Simulation summary

With HSEsol, we obtain for LiV3O8 (P21/m, no. 11) a highest Γ phonon frequency (with NAC) of 1124 1/cm.

Calculations on CeRhIn5 (P4/mmm, no. 123) with revPBE yield a lattice parameter a of 4.751 angstrom and a c-axis lattice parameter of 7.634 angstrom. In the lab, it shows a = 4.652, c = 7.542 Å (x-ray diffraction).

Calculations on TlInP2Se6 (P-1) with MS2 yield a cell volume per atom of 28.2 Å^3/atom. In the lab, TlInP2Se6 (P-1) shows a volume of 26.06 Å³/atom (175 K, diffraction).

Calculations on ScCo2 (Fd-3m, no. 227) with r²SCAN+D4 yield a net magnetic moment μ of 0.69 μB per atom.

Calculations on Tl2TeBr6 (P4/mnc) (on the r2SCAN+rVV10 structure) with G₀W₀@r²SCAN yield a calculated electronic band gap of 3.24 eV. As measured, it has an optical gap of 2.06 eV (optical).

Calculations on Cu3Mg(OH)6Cl2 (P-3m1, no. 164) with revPBE+D3 yield a spin moment of copper of 0.62 μ_B.

With vdW-DF3-opt2, we obtain for MnP-type PdGe (Pnma) a cell volume per atom of 16.2 Å^3/atom. In the lab, it shows a volume of 15.75 Å³/atom (diffraction).

With QSGW, we obtain for Cd2SnO4 (Pbam) (on the r2SCAN structure) a calculated lowest direct bandgap of 3.40 eV.

With r²SCAN0, we obtain for La4Cu6MnS10 (P-1) a cell volume per atom of 19.5 Å^3/atom. In the lab, it shows a volume of 19.36 Å³/atom (diffraction).

Calculations on CsBi3Se5 (Pnma) with DFT-HSE06 yield a lattice parameter a of 23.117 angstrom, a lattice parameter b of 4.176 angstrom and a c-axis lattice parameter of 12.449 angstrom. Measurements on it find a = 22.74, b = 4.171, c = 12.472 Å (293 K, diffraction, on the paper's own axes).

Calculations on chalcopyrite AgGaS2 with DFT-PBEsol yield a lattice parameter a of 5.653 angstrom and a c-axis lattice parameter of 10.493 angstrom. In the lab, it shows a = 5.755 Å.

Calculations on spinel Ni3S4 with rev-vdW-DF2 yield a cell volume per atom of 14.9 Å^3/atom. As measured, Ni3S4 (Fd-3m) has a volume of 15.10 Å³/atom (diffraction).